TiCoSi (Pnma), (010) surface, 3.7 Å film / GGA-PBEsol / surface energy per unit area 2.6 J m⁻²
InGa2AlO6 (R3), Ge substituting for In, 1 in 4 / GGA-PBE / computed largest Eg near the Fermi energy 2.037 eV / computed HOMO-LUMO gap 0.000 eV
cubic AgSe (F4̄3m, No. 216), Se_Ag[0], 32-atom supercell / GGA-PBE / average displacement of first-nearest-neighbor atoms away from the defect site -0.029 angstrom / maximum change in position of a host atom 0.065 angstrom
sellaite (magnesium difluoride) / GGA-PBEsol / volume 11 Å^3/atom [experiment: volume = 10.73 Å³/atom (diffraction)]
L10 FeNi, (110) surface plane, 10.5 Å thick / MACE-MPA-0 (machine-learned potential) / surface energy per unit area 2.6 J m⁻²
AlGaN₂, (110)-oriented film, approximately 8 Å thick, {100} in cubic notation / HSE06 hybrid DFT / E_vac − E_CBM 2.7 eV
L12 LaPb₃ / GGA-PBE (remark: doubtful: the average over energy may be far from the value at the Fermi level itself, and can even change the other way) / average DOS within approximately ±0.4 eV of the Fermi level 0.641 states/eV per atom
tetragonal SnSb (tin antimonide) (I4̄m2, No. 119), (100) surface plane, 8.9 Å thick / GGA-PBEsol (remark: doubtful) / average DOS within approximately ±0.2 eV of the Fermi level 0.413 states/eV per atom